We ran PBE0@PBE on cubic SnCd2O4 and found that its computed Eg is 2.19 eV.

We ran HSE06@PBE on CaKCO3F in P-6m2, hexagonal (+1% biaxial strain in the (0001) plane) and found that its computed Eg is 6.16 eV.

We ran HSE06@PBE on ordered Cd0.25Zn0.75O in Cm, monoclinic (P1 order with 46% unlike pairs) and found that its computed Eg is 2.01 eV. Measurements on Cd0.25Zn0.75O (alloy, P63mc) find a band gap of 2.46 eV (film, near-band-edge luminescence).

We ran r²SCAN0 on ordered BaZr0.5Ti0.5O3 in P4mm, tetragonal and found that its computed Eg is 4.99 eV. Experimentally, BaZr0.5Ti0.5O3 (alloy, Pm-3m) has a band gap of 3.3 eV (diffuse reflectance).

When PtSSe in P3m1, trigonal (P3m1 order with 20% unlike pairs) is calculated with rev-vdW-DF2 (remark: doubtful: it relaxed to a cell whose proportions differ from the given one's by over 8%), the computed Eg is 0.00 eV.

We ran B3LYP on ordered Cd0.5Mg0.5S0.5Se0.5 in P3m1, trigonal (+1.5% biaxial strain in the (11-20) plane, other dimensions held) and found that its computed Eg is 2.47 eV.

When VInCs4P4 in I222, orthorhombic (+6.75% shear strain between [010] and [100]) is calculated with r²SCAN0 (remark: doubtful: the step to a band edge, which was taken from another method's bands, may not hold here), the computed Eg is 2.20 eV.

We ran HSE06@PBE on a two-dimensional crystal of ordered Sn0.75Ge0.25Se and found that its computed Eg is 1.53 eV.

We ran PBE0@PBE on SnSi5 in P3m1, trigonal and found that its computed Eg is 1.27 eV.

We ran PBE0 on Zr2HfPb3O9 in Cmmm, orthorhombic (on the lattice of Pb3HfTi2O9) and found that its computed Eg is 4.18 eV.

When wurtzite SiGe in P63mc is calculated with DFT-LDA, the computed Eg is 0.33 eV. When Si0.5Ge0.5 (alloy, amorphous) is measured, the optical gap is 1.43 eV (film, hydrogenated a-Si,Ge:H, about 50 at.% Ge, magnetron sputtered, Tauc plot).

When ordered Al0.75In0.25N in P63mc, hexagonal (+3% biaxial strain in the (0001) plane) is calculated with HSE06@PBE, the computed Eg is 3.53 eV.

When kesterite ZnCu2SiSe4 is calculated with PBE+D3, the computed Eg is 0.69 eV. In experiments on ZnCu2SiSe4 (Pmn21), the band gap is 2.35 eV (roughly, a direct gap, at room temperature, by electrolyte electroreflectance, on a single crystal).

When TiZn2GeO6 in R3, rhombohedral is calculated with DFT (PBE), the computed Eg is 2.64 eV.

We ran r2SCAN meta-GGA on hexagonal-diamond Ge in P63/mmc, hexagonal (at 3 GPa) and found that its computed Eg is 0.20 eV.

We ran HSE06@PBE on calcite-type GaBO3 in R-3c, rhombohedral and found that its computed Eg is 6.12 eV.

We ran GW (G0W0@PBE) on ordered Sn0.5Si0.5O2 in Cmmm, orthorhombic (-1.6% biaxial strain in the (100) plane) and found that its computed Eg is 4.03 eV.

We ran HSE06@PBE on ordered Mg0.375Zn0.625S in Pm, monoclinic (+2% biaxial strain in the (100) plane, other dimensions held) and found that its computed Eg is 3.30 eV.

We ran PBE+D3 on γ-TeO2 in P212121, orthorhombic (+2% biaxial strain in the (100) plane, other dimensions held) and found that its computed Eg is 2.82 eV. Measurements on unstrained TeO2 (amorphous) find an optical gap of 3.79 eV (bulk glass).

When TaWCr2P4 in Amm2 (+2.25% shear strain between [100] and [010]) is calculated with r2SCAN meta-GGA, the computed Eg is 0.00 eV.

When ordered TiSi0.5Ge0.5 in C2/m, monoclinic (+2.4% biaxial strain in the (001) plane, other dimensions held) is calculated with DFT (PBE), the computed Eg is 0.00 eV.

When BaPI in Cc, monoclinic (+2.4% biaxial strain in the (010) plane) is calculated with DFT (PBE) (remark: doubtful: the k-points may have missed a band edge, or a crossing of bands), the computed Eg is 0.29 eV.

We ran r2SCAN meta-GGA on Al2YLuO6 in R32, rhombohedral and found that its computed Eg is 5.95 eV.

We ran rVV10 on gamma-GeTe in Pnma, orthorhombic and found that its computed Eg is 0.64 eV. As measured, GeTe (amorphous) has an optical gap of 0.7 eV (298 K, Tauc extrapolation, optical absorption).

When CsRbCd2F6 in Fm-3m (+2% uniaxial strain along [111]) is calculated with DFT (PBE), the computed Eg is 3.18 eV.

We ran HSE03 on a sheet of In2SeS (-1% biaxial strain in its plane) and found that its computed Eg is 2.37 eV.

We ran HSE06@PBE on Li2GeO3 in Cmc21, orthorhombic (-2.4% biaxial strain in the (001) plane, other dimensions held) and found that its computed Eg is 5.71 eV. Measurements on unstrained Li2GeO3 (Cmc21) find an optical gap of 6.0 eV.

When HfSnSi2O8 in Immm is calculated with HSE06@PBE, the computed Eg is 4.13 eV.

We ran B3LYP on PbSb2O6 in R-3m, rhombohedral and found that its computed Eg is 3.79 eV. When PbSb2O6 (P-31m) is measured, the band gap is 3.54 eV (powder, UV-vis diffuse reflectance).

We ran DFT (PBEsol) on Hf6CN5 in C2/m, monoclinic (+1.6% uniaxial strain along [100]) and found that its computed Eg is 0.00 eV.

When cubic TiBaO3 (+2.4% biaxial strain in the (001) plane) is calculated with GW (G0W0@PBE), the computed Eg is 2.80 eV. As measured, unstrained TiBaO3 (Pm-3m) has a band gap of 3.41 eV (thermal gap from high-temperature equilibrium conductivity (above 600 C), conductivity minimum vs PO2).

We ran optB88-vdW on Cu2SrAs2 in P-3m1, trigonal (-2.4% biaxial strain in the (0001) plane) and found that its computed Eg is 0.00 eV. In experiments on unstrained Cu2SrAs2 (I4/mmm), the band gap is 0 eV (metallic, no gap).